{"compound": "monoclinic Ir3Ba4O10", "space_group": "P21/c", "method": "r²SCAN", "remark": "may be too low, without LO-TO splitting", "highest phonon frequency ω_max [cm⁻¹]": 662}
{"compound": "orthorhombic Zr2SeS3", "space_group": "Pmn21", "system": "for T = 300 K", "method": "r2SCAN+rVV10", "median MFP of heat-carrying phonons [nm]": 73, "median group velocity v_g of the heat carriers [km s⁻¹]": 3.1, "median relaxation time of heat-carrying phonons [ps]": 30}
{"compound": "epsilon-TiO", "method": "r2SCAN+U", "Δa/a (%) per 1% ΔV/V": 0.33, "Δc/c (%) per 1% ΔV/V": 0.34}
{"compound": "monoclinic TaAlBaO5", "space_group": "C2/c", "system": "p-type conduction", "method": "r2SCAN + spin-orbit coupling", "absolute Seebeck coefficient S(T = 300 K) at doping level N = 1e+18 cm⁻³ [uV/K]": 708, "absolute Seebeck coefficient S(T = 300 K) at doping level N = 1e+19 cm⁻³ [uV/K]": 510, "absolute Seebeck coefficient S(T = 300 K) at doping level N = 1e+20 cm⁻³ [uV/K]": 315, "absolute Seebeck coefficient S(T = 300 K) at doping level N = 1e+21 cm⁻³ [uV/K]": 137}
{"compound": "trigonal Bi2K2RbCs3", "space_group": "P3m1", "system": "for T = 300 K", "method": "r2SCAN+rVV10", "frequency below which phonons contribute 50% of κ_L [cm⁻¹]": 19, "frequency below which phonons contribute 90% of κ_L [cm⁻¹]": 45}
{"compound": "monoclinic Lu6Ge4O17", "space_group": "P2/c", "method": "r²SCAN", "vibrational contribution to the free energy at 50 K [meV atom⁻¹]": 67, "vibrational contribution to the free energy at 100 K [meV atom⁻¹]": 65, "vibrational contribution to the free energy at 200 K [meV atom⁻¹]": 55, "vibrational contribution to the free energy at 298 K [meV atom⁻¹]": 37, "vibrational contribution to the free energy at 600 K [meV atom⁻¹]": -54, "vibrational contribution to the free energy at 1000 K [meV atom⁻¹]": -229}
{"compound": "Cs3SbS3", "space_group": "P213", "system": "at 300 K", "method": "r2SCAN+rVV10", "median MFP of heat-carrying phonons [nm]": 9.2, "median group velocity v_g of the heat carriers [km s⁻¹]": 1.2, "median relaxation time of heat-carrying phonons [ps]": 5.0}
{"compound": "orthorhombic WMgCa2N4", "space_group": "Pmn21", "system": "conduction-band electrons", "method": "HSE06 + spin-orbit coupling", "absolute Seebeck coefficient S(T = 300 K) at doping level N = 1e+18 cm⁻³ [uV/K]": -599, "absolute Seebeck coefficient S(T = 300 K) at doping level N = 1e+19 cm⁻³ [uV/K]": -402, "absolute Seebeck coefficient S(T = 300 K) at doping level N = 1e+20 cm⁻³ [uV/K]": -214, "absolute Seebeck coefficient S(T = 300 K) at doping level N = 1e+21 cm⁻³ [uV/K]": -60}
{"compound": "BaY2ZnO5", "space_group": "Pnma", "experiment": "volume = 13.81 Å³/atom (diffraction)", "method": "r²SCAN", "average volume per atom [Å3/atom]": 13.8}
{"compound": "tetragonal Al3Ti", "space_group": "I4/mmm", "method": "r²SCAN", "phonon cutoff energy [meV]": 51}
{"compound": "hexagonal Ti2SbP", "space_group": "P63/mmc", "method": "r²SCAN", "phonon energy at which the cumulative resistivity at 77 K reaches 50% of its total [meV]": 24}
{"compound": "hexagonal Sm3NaGeS7", "space_group": "P63", "method": "r²SCAN", "Ge–S nearest-neighbor distance [Å]": 2.19, "Na–S nearest-neighbor distance [Å]": 2.72, "Sm–S nearest-neighbor distance [Å]": 2.84}